Calculated properties

formula	symmetry	system	measured	theory	result
Heusler Co2MnGa	Fm-3m	-2% biaxial strain in the (111) plane	unstrained Co2MnGa (L21 full Heusler, Fm-3m): a = 5.77 Å (300 K, powder XRD)	r²SCAN	length of lattice vector a 5.620 Å; mass density 9.080 g/cm3; mean nearest-neighbour (NN) spacing 2.417 Å; shortest Ga nearest-neighbour distance 2.417 Å; first-shell Ga bond distance (max.) 2.482 Å; out-of-plane strain normal to (111) 0.987 %
Rh5Ti	Cmmm	-	-	r²SCAN	length of lattice vector a 3.803 Å; b 11.50 Å; length of lattice vector c 3.814 Å; mass density 11.20 g/cm3; mean nearest-neighbour (NN) spacing 2.682 Å; shortest Ti nearest-neighbour distance 2.678 Å
Au2S	Pn-3m	at 4 GPa	Au2S (Cu2O type, Pn-3m) at ambient pressure: a = 5.02 Å (metastable compound); Au2S (cubic, Pn-3m) at ambient pressure: density = 11 g/cm³ (298 K)	HSE	length of lattice vector a 5.217 Å; mass density 9.962 g/cm3; mean nearest-neighbour (NN) spacing 2.259 Å; shortest S nearest-neighbour distance 2.259 Å; first-shell S bond distance (max.) 2.259 Å; volume change -4.817 %
Ag2Au3	C2/m	-1.2% biaxial strain in the (001) plane	-	r²SCAN	length of lattice vector a 9.512 Å; b 2.877 Å; length of lattice vector c 7.176 Å; mass density 15.47 g/cm3; mean nearest-neighbour (NN) spacing 2.869 Å; shortest Ag nearest-neighbour distance 2.868 Å
C5N4	R3c	-	a = 9.062, c = 11.625 Å	HSE06+D3	length of lattice vector a 8.983 Å; length of lattice vector c 11.58 Å; mass density 1.429 g/cm3; mean nearest-neighbour (NN) spacing 1.184 Å; shortest C nearest-neighbour distance 1.147 Å; first-shell C bond distance (max.) 1.478 Å
Sn3Pb3S2Se4	C2	-0.5% biaxial strain in the (010) plane	-	r²SCAN	length of lattice vector a 7.351 Å; b 13.04 Å; length of lattice vector c 7.348 Å; mass density 6.793 g/cm3; mean nearest-neighbour (NN) spacing 2.861 Å; shortest S nearest-neighbour distance 2.734 Å
CaBaLi2P2	P-3m1	-	-	HSE	length of lattice vector a 4.407 Å; length of lattice vector c 7.827 Å; mass density 3.195 g/cm3; mean nearest-neighbour (NN) spacing 2.754 Å
NbCo	P4/mmm	-	-	r²SCAN	length of lattice vector a 2.770 Å; length of lattice vector c 3.606 Å; mass density 9.109 g/cm3; mean nearest-neighbour (NN) spacing 2.663 Å; mean interatomic distance between niobium and its 12 nearest neighbouring atoms 2.698 Å
Cu3O	P-31m	-	-	r²SCAN	length of lattice vector a 4.730 Å; length of lattice vector c 4.424 Å; mass density 8.008 g/cm3; mean nearest-neighbour (NN) spacing 2.057 Å; shortest O nearest-neighbour distance 2.057 Å; first-shell O bond distance (max.) 2.057 Å
K3SbTe4	I-43m	-	-	r²SCAN	length of lattice vector a 8.568 Å; mass density 3.958 g/cm3; mean nearest-neighbour (NN) spacing 3.034 Å
WO2Cl2	Pmc2_1	-2% biaxial strain in the (100) plane	unstrained WO2Cl2 (phase not stated): density = 4.67 g/cm³	r²SCAN+rVV10	length of lattice vector a 8.021 Å; b 3.788 Å; length of lattice vector c 7.472 Å; mass density 4.195 g/cm3; mean nearest-neighbour (NN) spacing 1.978 Å; shortest W nearest-neighbour distance 1.754 Å
NiBaO3	P6_3mc	-	a = 5.631, c = 4.808 Å (diffraction)	GGA-PBEsol	length of lattice vector a 5.585 Å; length of lattice vector c 4.791 Å; mass density 6.260 g/cm3; mean nearest-neighbour (NN) spacing 2.056 Å; mean interatomic distance between nickel and its 6 nearest neighbouring atoms 1.871 Å